First-principles data

formula  symmetry  system  theory  theoretical minimum direct energy gap [eV]  expt.
Cs2Tl2BrCl5  I4mm  -3.6% uniaxial strain along [100]  PBEsol  1.272  -
Mg6S4SeTe  P3m1, trigonal  -  HSE06@PBE  1.982  -
WS2  P6_3/mmc, hexagonal  +2% biaxial strain parallel to (0001), zero out-of-plane strain  LDA  1.613  unstrained WS2 (P63/mmc): smallest direct gap = 1.97 eV (spectroscopic ellipsometry)
TiGeO4  Cmmm, orthorhombic  -  LDA (VWN)  1.085  -
Ba3ZrTi2O9  P4/mmm, tetragonal  -  WC  1.946  -
BaAlBO3F2  P-62c  -1% biaxial strain in the (0001) plane  PBE0@PBE  9.243  unstrained BaAlBO3F2 (P-62c): optical gap = 7.52 eV (UV absorption edge)
ordered Cd0.75Zn0.25S  Cm, monoclinic  -  HSE06@PBE  2.292  -
GeSiN2O  Cm  -  LDA  3.685  -
SiO2  P6_222, hexagonal  -  LDA  5.688  SiO2 (P42/mnm): optical gap = 8.75 eV (single crystal, 290 K, optical absorption threshold)
ordered In0.5Al0.5Sb  Cm, monoclinic  -  PBE  0.534  -
InGaS2  R3m  -  LDA  0.704  -
Ba2H3NO6  P-62m, hexagonal  +2% strain along the [0001] axis, no transverse cell relaxation  r2SCAN  3.108  -
InAuS3  Cc, monoclinic  ε_biax = +0.75% in the (001) plane  HSE06@PBE  2.427  -
CaCdF2I2  R-3m, rhombohedral  -  PBE  2.767  -
Ge5SiP6  Cm, monoclinic  under uniaxial strain of +2.4% in the [100] direction  PBE0@PBE  1.601  -
cubic perovskite AgMgF3  Pm-3m, cubic  in the unit cell of NaMgF3  PBE+D3(BJ)  2.711  -
baddeleyite-type TiO2  -  -  HSEsol  3.731  TiO2 (anatase, I41/amd): smallest direct gap = 3.5 eV
ScInAl2O6  R3, rhombohedral  ε_biax = -2% in the (11-20) plane  RPBE  3.092  -
CsO  Immm, orthorhombic  +2% biaxial strain parallel to (100), zero out-of-plane strain  HSE06@PBE  3.439  -
cubic SrF2  -  ε_biax = +0.5% in the (110) plane  r2SCAN  7.660  -
Zr4Co4BiSb3  P-43m  -  PBEsol  1.245  -
InPO4  Pnma, orthorhombic  -  PBE0@PBE  5.806  -
Zn2SeTe  P-4m2  -  PBEsol  0.904  ZnSe0.5Te0.5 (alloy, F-43m): band gap = 2.12 eV
B1 BaTe  -  -  GW (G₀W₀@LDA)  2.902  -